r2SCAN+rVV10 run on spinel Co3S4 finished: formation energy = -0.56 eV per atom [observed: formation enthalpy = -359.2 kJ/mol, or -0.5318 eV/atom (298 K)]
SCAN run on CsVO3 [Pbcm] finished: formation energy = -2.59 eV per atom
DFT (r2SCAN) run on ScSI [Pmmn] finished: formation energy = -1.88 eV per atom
BEEF-vdW, with its ensemble's spread run on Zr5Pb3 [P63/mcm] finished: formation energy = -0.18 eV per atom [observed: formation enthalpy = -0.524 eV per atom (give or take 0.032, by direct synthesis calorimetry)]
rev-vdW-DF2 run on Co3O4 [Fd-3m] finished: formation energy = -1.17 eV per atom [observed: formation enthalpy = -891 kJ/mol, or -1.32 eV/atom (298 K)]
DFT (r2SCAN) run on phenacite-type Ge3N4 finished: formation energy = -0.11 eV per atom [observed: Ge3N4 (phase not stated): formation enthalpy = -61.9 kJ/mol (298 K)]
MS2 run on trigonal Li2ZrF6 finished: formation energy = -3.41 eV per atom
HSE06+D3 run on Heusler Pd2ZrAl finished: formation energy = -0.95 eV per atom
DFT-PBE run on CsAg5Te3 [P42/mnm] finished: formation energy = -0.30 eV per atom
HSE06+D3 run on Ba6SbB3S12 [P21/c] finished: formation energy = -1.65 eV per atom
revTPSS run on H3PO4 [P21/c] (remark: it relaxed far from the starting structure) finished: formation energy = -1.44 eV per atom [observed: formation enthalpy = -1.657 eV/atom (monoclinic)]
r2SCAN+D4 run on KV2O4(IO3)3 [Ima2] finished: formation energy = -1.30 eV per atom